First-principles data

Pb<sub>3</sub>HgS<sub>2</sub>Se<sub>2</sub> [Cm, #8]; DFT-r2SCAN; density 6.600 g/cm³; mean distance to the nearest neighbour 2.739 Å; lattice constant a 15.65 Å; lattice constant b 4.434 Å; lattice constant c 9.415 Å; β of the conventional cell 126.5 °
rock-salt niobium monocarbide, -0.8% biaxial strain parallel to (001); DFT-PBE; density 7.837 g/cm³; mean distance to the nearest neighbour 2.223 Å; shortest distance from Nb to its first shell of neighbours 2.223 Å; longest distance from Nb to its first shell of neighbours 2.248 Å; strain normal to the (001) plane 0.305 %; vs measured: unstrained NbC (Fm-3m): density = 7.8 g/cm³ (298 K)
Ge3N4 [I-43d], -1.5% biaxial strain in the (110) plane; DFT-PBE; density 5.726 g/cm³; mean distance to the nearest neighbour 1.849 Å; shortest distance from Ge to its first shell of neighbours 1.847 Å; longest distance from Ge to its first shell of neighbours 1.861 Å; strain normal to the (110) plane 0.838 %; vs measured: unstrained Ge3N4 (hexagonal): density = 5.25 g/cm³ (powder, 298 K)
Sr<sub>3</sub>Zr<sub>2</sub>SnO<sub>9</sub> [P4/mmm, #123]; DFT-PBEsol; density 5.639 g/cm³; mean distance to the nearest neighbour 2.215 Å; lattice constant a 4.120 Å; lattice constant c 12.28 Å; mean distance from the Zr site to its 6 nearest neighbours 2.061 Å
Si2N2O [Cmc21]; DFT-PBEsol; density 2.772 g/cm³; mean distance to the nearest neighbour 1.671 Å; lattice constant a 8.931 Å; lattice constant b 5.521 Å; lattice constant c 4.868 Å; mean distance from the Si site to its 4 nearest neighbours 1.706 Å; vs measured: density = 2.84 g/cm³ (sinoite), a = 8.872, b = 5.492, c = 4.849 Å (diffraction, on the paper's own axes)
Zr<sub>3</sub>VN<sub>4</sub> [Pm-3m, #221], +0.5% biaxial strain parallel to (001); DFT-PBE; density 6.786 g/cm³; mean distance to the nearest neighbour 2.256 Å; shortest distance from V to its first shell of neighbours 2.256 Å; longest distance from V to its first shell of neighbours 2.272 Å; strain normal to the (001) plane -0.196 %
PbSnSb2 [R3m]; DFT (LDA); density 8.160 g/cm³; mean distance to the nearest neighbour 3.043 Å; lattice constant a 4.145 Å; lattice constant c 23.36 Å; mean distance from the Sb site to its 6 nearest neighbours 3.065 Å
Sc2Al3GaN6 [P4mm]; DFT-PBE; density 4.559 g/cm³; mean distance to the nearest neighbour 2.059 Å; lattice constant a 3.045 Å; lattice constant c 12.76 Å; mean distance from the Al site to its 6 nearest neighbours 2.121 Å
KMgScH6 [P-6m2]; DFT-r2SCAN; density 2.071 g/cm³; mean distance to the nearest neighbour 2.107 Å; lattice constant a 5.795 Å; lattice constant c 3.154 Å; mean distance from the Sc site to its 6 nearest neighbours 2.006 Å
Cu2OS [P21/m]; DFT-PBEsol; density 6.440 g/cm³; mean distance to the nearest neighbour 2.186 Å; lattice constant a 5.414 Å; lattice constant b 3.129 Å; lattice constant c 5.625 Å; β of the conventional cell 108.6 °
ZnSe [P63/mmc]; PBE+D3(BJ); density 6.450 g/cm³; mean distance to the nearest neighbour 2.649 Å; lattice constant a 3.757 Å; lattice constant c 6.079 Å; shortest distance from Zn to another atom 2.649 Å; vs measured: ZnSe (zincblende, F-43m): density = 5.261 g/cm³
tetragonal Ba<sub>2</sub>CoSi<sub>2</sub>O<sub>7</sub>, AFM, alternating (100) planes; DFT-PBEsol; density 4.579 g/cm³; mean distance to the nearest neighbour 1.831 Å
VMoN2 [P3m1], P3m1 order with 19% unlike pairs; DFT-PBEsol; density 7.952 g/cm³; mean distance to the nearest neighbour 2.085 Å; lattice constant a 2.782 Å; lattice constant c 21.80 Å
NbWCo4 [F-43m], -3% uniaxial strain along [001]; DFT-PBEsol; density 12.04 g/cm³; mean distance to the nearest neighbour 2.422 Å; shortest distance from Co to its first shell of neighbours 2.299 Å; longest distance from Co to its first shell of neighbours 2.354 Å; mean transverse strain 1.003 %
ordered Mg<sub>0.5</sub>Cd<sub>0.5</sub>Se [P3m1, #156], P3m1 configuration, 25% heteroatomic pairs; DFT-PBE; density 4.314 g/cm³; mean distance to the nearest neighbour 2.626 Å; lattice constant a 4.319 Å; lattice constant c 28.08 Å
LaAl2Pb2 [P-3m1]; DFT-PBE; density 6.958 g/cm³; mean distance to the nearest neighbour 2.974 Å; lattice constant a 4.943 Å; lattice constant c 6.848 Å; mean distance from the Pb site to its 4 nearest neighbours 2.888 Å